| Compound | Space group | Theory | Mean atomic volume [Å³/atom] | experimental value |
|---|---|---|---|---|
| indium sulfide bromide | Pmmn, No. 59 | r2SCAN+rVV10 | 26 | - |
| ScSn2 | I41/amd, No. 141 | r²SCAN | 24 | - |
| AgCuO2 | C2/m | r2SCAN+rVV10 | 12 | AgCuO2 (R-3m): volume 12.39 Å³/atom (diffraction) |
| BaRh2P2 | I4/mmm | r2SCAN+rVV10 | 20 | - |
| Ir4CdB3 | Pmmm, No. 47 | r²SCAN | 12 | - |
| RbKPdO2 | Imm2, No. 44 | r²SCAN | 17 | - |
| Ca4Pd7Ge6 | Im-3m, No. 229 | r²SCAN | 18 | - |
| KCdAs | P4/nmm, No. 129 | r2SCAN+rVV10 | 27 | - |